formula & symmetry & case & measured & theory & remark & result \\
\hline
TiV5Al2C4 & P3m1 & - & - & PBEsol & - & bulk modulus B 203 GPa \\
Sr2NiCuAs2 & P-6m2 & constrained to the Sr2NiCuP2 lattice & - & r2SCAN & - & room-temperature resistivity 18.2 micro-ohm cm \\
La2YAlN & P4/mmm & - & - & PET-OMAD-S (machine-learned potential) & - & mean atomic volume 24.4 A^3/atom \\
Sc3InAl2N6 & P-3m1 & - & - & PBEsol & - & mean atomic volume 10.4 A^3/atom \\
Ca6S5Te & C2/m & - & - & PBEsol & - & bulk modulus B 56 GPa \\
LuAgZn2 & Fm-3m & - & - & r2SCAN & - & mean atomic volume 17.4 A^3/atom \\
NbTiGe & I4/mmm & on the lattice of HfTiGe & - & HSE12s & - & frequency of the lowest Γ-point optical mode (negative values denote imaginary frequencies) 79.06 cm⁻¹ \\
BaAgBiTe3 & P21/m & - & - & HSE06 & - & calculated band gap 1.26 eV \\
In2TaAsO8 & Cmmm & - & - & r2SCAN & - & mean atomic volume 11.6 A^3/atom \\
Zn2Ga3AlO8 & R-3m & -1.5% biaxial strain in the (0001) plane & - & PBEsol & without LO-TO splitting & highest Γ-point phonon frequency 718 cm⁻¹ \\
Zr2AgAuZn2 & P-6m2 & at 2.5 GPa & - & LDA & - & D(E) averaged from about 0.2 eV below to about 0.2 eV above EF 0.561 states/eV per atom \\
FeNiAl2 & P4/mmm & - & AlFe0.5Ni0.5 (alloy, Pm-3m): formation enthalpy = -89 kJ/mol, or -0.4612 eV/atom (high-temperature direct synthesis calorimetry) & RPA@PBEsol & doubtful: it includes the strain energy of another functional's geometry & enthalpy of formation -0.45 eV atom⁻¹ \\